DFT results

RPBE gives the (100) surface of ferroelectric orthorhombic ZrO2 (film 13.3 angstroms in thickness) a theoretical direct gap E_g,dir of 3.640 eV. When bulk ZrO2 (monoclinic, P21/c) is measured, the smallest direct gap is 5.3 eV (electron energy loss spectroscopy).
HSE06 gives Zn2NCl (Pna2_1) a theoretical direct gap E_g,dir of 3.519 eV. Measurements on it find a band gap of 3.21 eV.
PBE predicts that the (110) surface of ordered Hf0.5Zr0.5O2 (I4_1/a) (film 7.1 angstroms in thickness) has a theoretical direct gap E_g,dir of 3.594 eV.
PBE gives a (11-20) thin film of ordered In0.5Al0.5P (t_film ≈ 8 Å, surface ∥ parent {110}_cubic, outermost P → N) a theoretical direct gap E_g,dir of 0.967 eV.
PBE0@PBE predicts that the (110) surface of ordered Mg0.5Cd0.5Se (I-42d) (film 8.5 angstroms in thickness) has a theoretical direct gap E_g,dir of 3.623 eV.
HSE06@PBE gives the (100) surface of Si2CN4 (Aea2) (13.8 Å film) a theoretical direct gap E_g,dir of 5.155 eV.
PBEsol predicts that the (010) surface of Hg2ZnTe3 (Imm2) (film 20.6 angstroms in thickness) has a theoretical direct gap E_g,dir of 0.371 eV.
HSE06@PBE gives a 2D sheet of MoSeTe (P-3m1) (layer count 3) a theoretical direct gap E_g,dir of 1.864 eV.
HSE06+D3(BJ) gives Al4P3As (R3m) a theoretical direct gap E_g,dir of 3.042 eV.
PBE0@PBE gives wurtzite AlSb (P6_3mc) a theoretical direct gap E_g,dir of 2.258 eV. In experiments on AlSb (zincblende, F-43m), the smallest direct gap is 2.39 eV (0 K).
HSE06@PBE gives the (110) surface of Ba2YNbO6 (Fm-3m) (11.9 Å film) a theoretical direct gap E_g,dir of 3.960 eV. As measured, bulk Ba2YNbO6 (Fm-3m) has a band gap of 3.8 eV (powder, diffuse reflectance).
HSEsol predicts that the (100) surface of InGaAlAs3 (Imm2) (film 8.2 angstroms in thickness) has a theoretical direct gap E_g,dir of 1.837 eV.
HSE06@PBE predicts that a 2D sheet of Bi3SbTe6 (Pm) (layer count 2) has a theoretical direct gap E_g,dir of 0.796 eV.
HSE06@PBE predicts that a 2D sheet of BeCl2 (P-3m1) (layer count 4) has a theoretical direct gap E_g,dir of 7.650 eV.
PBE0@PBE predicts that the (11-20) surface of Ga2AlP2As (P3m1) (film 7.8 angstroms in thickness) has a theoretical direct gap E_g,dir of 2.856 eV.
rev-vdW-DF2 predicts that orthorhombic GeS (Pnma) has a theoretical direct gap E_g,dir of 1.176 eV. In experiments on it, the smallest direct gap is 1.59 eV (single crystal, 295 K, photoreflectance).
LDA predicts that a 2D sheet of ScSbSTe2 (R3m) (1 ML) has a theoretical direct gap E_g,dir of 0.656 eV.
PBEsol gives the (010) surface of Cd2ZnS2Se (Imm2) (film 6.1 angstroms in thickness) a theoretical direct gap E_g,dir of 1.589 eV.
PBE0@PBE gives the (100) surface of BaZrO3 (I4/mcm) (9.0 Å film) a theoretical direct gap E_g,dir of 6.122 eV. As measured, bulk BaZrO3 (cubic perovskite, Pm-3m) has a smallest direct gap of 5.3 eV (Γ-Γ).
PBE gives rock-salt NaCl (Fm-3m) a theoretical direct gap E_g,dir of 5.170 eV. Experiment gives it a band gap of 8.97 eV.
SCC-DFTB+LJ (tight binding) gives hexagonal diamond (C) a theoretical direct gap E_g,dir of 6.554 eV. In the lab, C (diamond, Fd-3m) shows a smallest direct gap of 7.12 eV (natural diamond, onset of direct absorption, optical absorption).
PBEsol predicts that ilmenite MgSnO3 has a theoretical direct gap E_g,dir of 2.878 eV.
PBEsol predicts that the (010) surface of Ta2O5 (Cmmm) (film 13.1 angstroms in thickness) has a theoretical direct gap E_g,dir of 1.665 eV. Experimentally, bulk Ta2O5 (Amm2) has a band gap of 4.0 eV (powder, diffuse reflectance).
PBE0@PBE gives a 2D sheet of alpha-MoO3 (layer count 2) a theoretical direct gap E_g,dir of 4.856 eV. In the lab, MoO3 (orthorhombic alpha-MoO3, Pnma) shows a smallest direct gap of 3.2 eV (nanostructure, diffuse reflectance spectroscopy).